Calculated properties

Hf2TiPt9 in P4/mmm
functional: r2SCAN meta-GGA
mean Hf Bader volume: 11.3 Å³
mean Ti Bader volume: 8.9 Å³
mean Pt Bader volume: 17.5 Å³

Ni₂MnIn intermetallic in I4/mmm
functional: r2SCAN meta-GGA
volume per atom: 13.7 Å³ per atom
experimental value: Ni2MnIn (Fm-3m): volume 14.01 Å³/atom (diffraction)

Sr₂MnCu₃As₄ (strontium manganese copper arsenide) in P-4m2
functional: r2SCAN meta-GGA
ΔHf: -0.68 eV per atom

CdTe in P42/mnm
functional: r2SCAN+rVV10 shifted to the HSE06 gap
refractive index in the long-wavelength limit: 2.60
high-frequency dielectric constant: 6.78
real part of the complex refractive index at 589 nm: 2.92
optical anisotropy Δn in the long-wavelength limit: 0.026
optical birefringence at 589 nm: 0.038
lowest photon energy with direct absorption coefficient α_dir ≥ 1 μm⁻¹: 1.73 eV
experimental value: CdTe (F-43m): refractive index 2.8 (single crystal); CdTe (sphalerite, F-43m): electronic permittivity 7.21

Cl₄NaOTa in C2
functional: HSE06 hybrid DFT
calculated band-gap energy: 4.04 eV

HfZr4Ru in C2/m
functional: r2SCAN meta-GGA
modulus of elasticity in shear: 55.4 GPa
modulus of elasticity: 143 GPa
Poisson's coefficient ν: 0.29
crystal density: 8.54 g/cc
incompressibility K: 115 GPa
Ranganathan–Ostoja-Starzewski anisotropy index: 0.21

NiRhPdPt intermetallic in I-4m2
functional: r2SCAN meta-GGA
reflectivity at 450 nm: 67 %
reflectivity at 550 nm: 73 %
reflectivity at 633 nm: 74 %
reflectivity at 650 nm: 74 %

BaAu2SnSb in I-4m2
functional: r2SCAN+rVV10
mean Ba Bader volume: 27.0 Å³
mean Au Bader volume: 27.0 Å³
mean Sn Bader volume: 24.0 Å³
mean Sb Bader volume: 26.7 Å³

Cs₂BaPu₃O₁₂ (cesium barium plutonium oxide) in P-1
functional: r2SCAN+U
volume per atom: 18.1 Å³ per atom

ScTiCoRu in P4mm
functional: r2SCAN meta-GGA
wavelength at the reflectance minimum: 660 nm
dip reflectance: 50 %

Ag₇S₅ (silver sulfide) in C2/m
functional: r2SCAN meta-GGA
occupation n_4d per Ag atom: 9.7
occupied Ag 4d band centre relative to EF: -3.84 eV
occupation n_3p per S atom: 4.8
occupied S 3p band centre relative to EF: -3.24 eV

CrMnFeAl intermetallic in R3m
functional: r2SCAN meta-GGA
reflectivity at 450 nm: 52 %
reflectivity at 550 nm: 58 %
reflectivity at 633 nm: 55 %
reflectivity at 650 nm: 54 %